crystal & space group & system & theory & V/N [Å³ per atom] & measured \\
\hline
MgScNO & P4/mmm, No. 123 & under 2.5 GPa pressure & DFT-PBEsol & 10 & - \\
YZr3 & P4/mmm, No. 123 & - & DFT-HSE06 & 26 & - \\
SrAuZnGa & R3m, No. 160 & - & BEEF-vdW & 25 & - \\
Cs2ZnCl2Br2 & I4/mmm & - & r²SCAN+D3(BJ) & 32 & - \\
SrPdAu4 & P-6m2 & - & PET-OMat-S (machine-learned potential) & 21 & - \\
Sc2HfIr2 & P-3m1, No. 164 & - & PET-MAD-S 1.6 (machine-learned potential) & 20 & - \\
CrMoSi3C5 & R3m, No. 160 & - & HSE12s & 11 & - \\
zinc-blende BN & - & +3.6% uniaxial strain parallel to [111] & SCAN & 6 & unstrained BN (F-43m): volume = 5.91 Å³/atom (diffraction) \\